Simulation summary

VIr2 [Cmcm]; PBEsol; volume 13.6 Å³/atom
C8H6Se2 [P21/c]; HSE06+D3(BJ); volume 12.0 Å³/atom
monoclinic Pd6Cu [C2/m]; MACE-MPA-0 (machine-learned potential); volume 15.1 Å³/atom
tetragonal MoPd5Te [P4/mmm]; r²SCAN; volume 17.2 Å³/atom
trigonal TaSnPtS6 [P3m1]; rev-vdW-DF2; volume 20.4 Å³/atom
tetragonal OsSn2 [I4/mcm], under uniaxial strain of +1.5% in the [100] direction; PET-MAD-S 1.6 (machine-learned potential); volume 19.7 Å³/atom
CdPb3Zn4Se8 [P3m1]; PET-OMAD-S (machine-learned potential); volume 27.9 Å³/atom
monoclinic MnRuI6 [C2/m]; r2SCAN+rVV10; volume 34.1 Å³/atom
orthorhombic PtPdHgIn [Pmmm], under an applied pressure of 8 GPa; r²SCAN; volume 16.8 Å³/atom
triclinic PdTe2Br6 [P-1], under an applied pressure of 2 GPa; rVV10; volume 30.0 Å³/atom
tetragonal TiCu2Ga5 [I4/mmm], -0.5% isotropic strain within the (001) plane; r²SCAN; volume 14.3 Å³/atom
Ga4PAs3 [Amm2]; GFN1-xTB (tight binding); volume 23.6 Å³/atom
CuZnHgBSe4 [I-4], +0.5% uniaxial strain along [100]; r²SCAN; volume 21.0 Å³/atom
Li2CdGeSe2Te2 [Fmm2]; r²SCAN; volume 27.7 Å³/atom
monoclinic Nb2CrMn3Co6 [C2/m]; PBEsol; volume 12.2 Å³/atom
hexagonal Hf3Ti3CoSeS [P-6], -0.8% isotropic strain within the (0001) plane; HSE06; volume 16.1 Å³/atom
orthorhombic BiMoN3 [Ama2], under uniaxial strain of -2% in the [100] direction; SevenNet-l3i5 (machine-learned potential); volume 16.2 Å³/atom
triclinic CuAgZnBr4 [P1], ordering with P1 symmetry, 50% of pairs unlike; r²SCAN; volume 27.6 Å³/atom
rhombohedral Ta2CoAl3 [R-3m]; SevenNet-l3i5 (machine-learned potential); volume 14.7 Å³/atom
tetragonal Ca2TiO4 [I4/mmm]; HSE06; volume 12.4 Å³/atom
orthorhombic Ta6W5Nb [Immm], -1.5% isotropic strain within the (001) plane; PBEsol; volume 16.5 Å³/atom
K2LiScBr6 [I4/m]; PBEsol; volume 28.5 Å³/atom
SrZn3Ga [I4mm]; r²SCAN; volume 20.1 Å³/atom
tetragonal Sr2SH2 [I4/mmm]; PBEsol; volume 18.3 Å³/atom
hcp tantalum metal [P63/mmc]; PBEsol; volume 18.1 Å³/atom; vs experimental value: Ta (P-421m): volume 18.44 Å³/atom (295 K, diffraction)
VMnCo4Ga2 [R3m], R3m order with 25% unlike pairs; PBEsol; volume 11.4 Å³/atom
eriochalcite (H4CuO2Cl2), under an applied pressure of 5 GPa; r2SCAN+D3(BJ); volume 10.3 Å³/atom; vs experimental value: H4CuO2Cl2 (Pmna) at ambient pressure: volume 12.24 Å³/atom (100 K, diffraction)
orthorhombic TaNi2B4 [Immm]; HSE03; volume 8.5 Å³/atom
CsICl6 [R-3]; r²SCAN; volume 31.3 Å³/atom
tetragonal Ca4Ti3O10 [I4/mmm]; HSE06; volume 11.8 Å³/atom
Cu3Au-type MnPt3; WC; volume 14.7 Å³/atom; vs experimental value: volume 14.80 Å³/atom (diffraction)
tetragonal Fe3Ni4Si [I4/mmm]; PBEsol; volume 10.7 Å³/atom